{"formula": "Na2H4ScO4Cl", "sg": "P4/nmm", "xc": "DFT-PBEsol", "volume [Å³/atom]": 12.9}
{"formula": "MgVSbO6", "sg": "Cm", "xc": "DFT-r2SCAN", "remark": "doubtful", "hole mass (harmonic mean over directions) [m_e]": 6.456}
{"formula": "AgAlS2", "sg": "R3m", "xc": "DFT-HSE06", "volume [Å³/atom]": 18.5, "lab value": "AgAlS2 (P3m1): volume = 18.14 Å³/atom (diffraction)"}
{"formula": "Nb2Ni", "sg": "Fmmm", "case": "on the lattice of Nb2Pd", "xc": "DFT-r2SCAN", "density of states within about 0.2 eV of the Fermi level [states/eV per atom]": 0.917, "mean Fermi velocity [10⁵ m/s]": 4.174}
{"formula": "tin cadmium selenide SnCdSe2", "sg": "P3m1", "xc": "PBEsol0", "theoretical smallest direct gap [eV]": 1.187}
{"formula": "Ta2Co2Al", "sg": "P4/mbm", "xc": "PET-OMat-S (machine-learned potential)", "formation energy [eV/atom]": -0.30}
{"formula": "Pb2 S1 Sn1 Te2", "sg": "Imm2", "xc": "DFT-r2SCAN", "hole mass (harmonic mean over directions) [m_e]": 0.095}
{"formula": "KNbO3", "sg": "Pm-3m", "case": "+2% uniaxial strain along [001]", "xc": "AK13", "onset of strong absorption (10 per μm) [eV]": 2.691, "reflectance at 589 nm [%]": 20.60, "refractive index at 589 nm": 2.662, "extinction coefficient at 589 nm": 0.000, "refractive index at 193 nm": 1.584, "extinction coefficient at 193 nm": 0.771, "lab value": "unstrained KNbO3 (Amm2): refractive index = 2.33 (at 633 nm)"}
{"formula": "Mn2InAl", "sg": "P4/mmm", "xc": "DFT-PBEsol", "density [g/cm³]": 7.258, "mean distance to the nearest neighbour [Å]": 2.633, "lattice constant a [Å]": 2.818, "lattice constant c [Å]": 7.252, "mean distance from the In site to its 14 nearest neighbours [Å]": 2.936}
{"formula": "Br1 Hf2 I1 N2", "sg": "Pmm2", "xc": "rev-vdW-DF2", "electron effective mass [m_e]": 0.44}
{"formula": "FeNbF6", "sg": "Fm-3m", "case": "spins alternating (001) planes", "xc": "DFT-PBEsol", "density of states within about 0.4 eV of the Fermi level [states/eV per atom]": 0.607, "largest spin moment on one atom [μB]": 3.468, "energy relative to the ferromagnetic start [meV per Fe atom]": 94.76}
{"formula": "Br1 Ga2 I1", "sg": "C2/m", "xc": "MS-B86bl", "electron effective mass [m_e]": 0.15}
{"formula": "KTlO", "sg": "C2/m", "case": "+0.8% uniaxial strain along [100]", "xc": "evGW@r²SCAN", "theoretical band gap [eV]": 2.52}
{"formula": "VMnIrRh", "sg": "Pmmm", "case": "+4.5% biaxial strain in the (001) plane", "xc": "DFT (LDA)", "magnetic moment [μB/atom]": 0.32}
{"formula": "lead hafnium sulfide PbHfS3", "sg": "R3c", "case": "under biaxial strain of -0.8% in the (0001) plane", "xc": "DFT-PBEsol", "hole mass (harmonic mean over directions) [m_e]": 0.591, "energy relative to the unstrained cell [meV/atom]": 1.305, "mean in-plane stress, positive in tension [GPa]": -1.078}
{"formula": "manganese platinum antimonide MnPt2Sb", "sg": "I4/mmm", "case": "lattice parameters set to MnRh2Sb values", "xc": "OFR2", "density of states within about 0.2 eV of the Fermi level [states/eV per atom]": 0.569, "mean Fermi velocity [10⁵ m/s]": 4.028, "spin polarisation near the Fermi level [%]": 12.73, "largest spin moment on one atom [μB]": 3.776}